Simulation summary

Q: What does optPBE-vdW give for MgHgGe2As4 (space group I-4, #82)?
A: The formation energy per atom is -0.11 eV atom⁻¹.

Task: estimate the r²SCAN+SOC result for InY2Ag (space group P4/mmm, #123).
Answer: formation energy per atom -0.50 eV atom⁻¹

Q: What does MS2 give for BaSrCa2Sb2O (space group I4mm, #107)?
A: The calculated VBM–CBM gap is 0.82 eV.

Task: estimate the PET-OMat-S (machine-learned potential) result for AlB7N8 (space group P3m1, #156) (-1% biaxial strain parallel to (0001)).
Answer: directionally averaged lattice thermal conductivity κL at room temperature 263.4 W/m·K, in-plane (⊥ c) lattice thermal conductivity at room temperature 348.9 W/m·K, lattice contribution to the c-axis thermal conductivity at room temperature 92.40 W/m·K and mean phonon thermal conductivity κph at room temperature, excluding phonon-isotope scattering 350.2 W/m·K

Task: estimate the DFT (LDA) result for Te4Sb3AsCl4 (space group Cm, #8).
Answer: formation energy per atom -0.46 eV atom⁻¹

Task: estimate the MACE-MPA-0+D3(BJ) (machine-learned potential) result for Lu2O3 (space group Pnma, #62).
Answer: formation energy per atom -3.85 eV atom⁻¹
Experimentally, Lu2O3 (Ia-3) has a formation enthalpy of -1877 kJ/mol, or -3.891 eV/atom (powder, 298.15 K, assessed combustion calorimetry).

Q: What does DFT (LDA) give for tetragonal PbTiO3 (+1.5% biaxial strain parallel to (110))?
A: The average volume per atom is 12.4 Å3/atom.
In the lab, unstrained PbTiO3 (P4mm) shows a volume of 12.66 Å³/atom (90 K, diffraction).

Task: estimate the DFT (r2SCAN) result for Cs2CaCd2Te4 (space group C2/m, #12).
Answer: formation energy per atom -1.18 eV atom⁻¹

Q: What does SOGGA give for TiMo5 (space group P-1, #2)?
A: The density of states within about 0.4 eV of the Fermi energy is 0.596 states/eV per atom.

Q: What does optB88-vdW give for Heusler TaCo2Al?
A: The lowest zone-center optical phonon frequency (negative if imaginary) is 175.4 cm⁻¹.

Task: estimate the rVV10 result for Zr2PbGeS6Se2 (space group Cm, #8).
Answer: hole effective mass (harmonic mean over directions) 0.471 mₑ, arithmetic mean of the Voigt and Reuss shear moduli 16.25 GPa, VRH Young's modulus 40.69 GPa, maximum zone-centre phonon frequency ω_max of the modelled cell 493.1 cm⁻¹ and Hill-averaged Poisson ratio 0.252

Task: estimate the HISS result for Zr4PtNi (space group P4/mmm).
Answer: calculated VBM–CBM gap 0.00 eV

Task: estimate the DFT-PBEsol result for Mo3IrAgAl3 (space group P3m1, #156).
Answer: lowest zone-center optical phonon frequency (negative if imaginary) 67.58 cm⁻¹, ρph(300 K) in the ab plane 180.7 μΩ·cm, c-axis ρe-ph at room temperature 41.09 μΩ·cm, EPC constant λ 0.583 and mean free path of electrons at room temperature 3.541 nm

Task: estimate the DFT-PBEsol result for NbSbO5 (space group P4/n).
Answer: total (electronic + ionic) dielectric constant 20.7

Q: What does DFT-PBEsol give for CdMg4SSe4 (space group I-4m2, #119)?
A: The formation energy per atom is -1.12 eV atom⁻¹.

Q: What does DFT-PBEsol give for LuCuSe2 (space group R-3m, #166)?
A: The average volume per atom is 26.8 Å3/atom.

Task: estimate the hybrid DFT (HSE06) result for MgTi2Zn (space group P4mm, #99).
Answer: calculated VBM–CBM gap 0.00 eV

Q: What does DFT (r2SCAN) give for half-Heusler TaPtGa ([110] axis strained by +2%, remaining dimensions unchanged)?
A: The ΔE vs. the undeformed cell is 6.800 meV atom⁻¹ and the axial stress under uniaxial loading (tensile positive) is 6.015 GPa.

Task: estimate the r²SCAN+D3(BJ) result for AlGa5Te6 (space group Cm, #8).
Answer: electron effective mass m* 0.25 mₑ

Q: What does HSE06+D3(BJ) give for SrBi2O4 (space group C2/m, #12) (+0.75% biaxial strain parallel to (100))?
A: The average volume per atom is 17.4 Å3/atom.

Task: estimate the vdW-DF result for SrO2 (space group C2/c).
Answer: average volume per atom 16.2 Å3/atom
In experiments on SrO2 (I4/mmm), the volume is 13.76 Å³/atom (diffraction).

Q: What does RPA@r²SCAN give for ZrHfS3Se (space group P3m1)?
A: The formation energy per atom is -1.74 eV atom⁻¹.

Task: estimate the DFT (r2SCAN) result for Cd3Hg2SeTe4 (space group I-4m2, #119).
Answer: formation energy per atom -0.42 eV atom⁻¹

Q: What does Stillinger-Weber (force field) give for wurtzite CdSe (+1.6% biaxial strain parallel to (11-20))?
A: The ΔE vs. the undeformed cell is 4.711 meV atom⁻¹ and the average in-plane stress (tensile positive) is 1.666 GPa.

Task: estimate the DFT-PBEsol result for Y2CN2O2 (space group P63/mmc) (remark: without LO-TO splitting).
Answer: maximum zone-center phonon frequency (no LO-TO splitting) 2203 cm⁻¹

Task: estimate the DFT (r2SCAN) result for Cd2SeTe (space group I-42d, #122) (at 0.5 GPa) (remark: without LO-TO splitting).
Answer: maximum zone-center phonon frequency (no LO-TO splitting) 182 cm⁻¹

Task: estimate the TM result for KAlBiH (space group P3m1, #156).
Answer: average volume per atom 25.3 Å3/atom

Task: estimate the DFT (LDA) result for rutile IrO2.
Answer: average volume per atom 10.4 Å3/atom
Experimentally, IrO2 (P42/mnm) has a volume of 10.68 Å³/atom (diffraction).

Q: What does optB88-vdW give for GaSbSeTe2 (space group Cm)?
A: The density of states within about 0.4 eV of the Fermi energy is 0.253 states/eV per atom.

Q: What does r²SCAN+D3(BJ) give for CaGaGeH (space group P3m1, #156)?
A: The calculated VBM–CBM gap is 0.69 eV.

Task: estimate the revTPSS result for SrAu2Te2 (space group I4/mmm, #139) (remark: doubtful: it includes the strain energy of another functional's geometry).
Answer: formation energy per atom -0.52 eV atom⁻¹

Task: estimate the PET-MAD-S 1.6+D3(BJ) (machine-learned potential) result for Lu3Se2SF3 (space group R32, #155).
Answer: arithmetic mean of the Voigt and Reuss shear moduli 51.74 GPa, VRH Young's modulus 133.6 GPa, elastic stiffness c11 203.9 GPa, elastic stiffness c12 118.5 GPa, elastic stiffness c13 40.30 GPa and elastic stiffness c33 174.3 GPa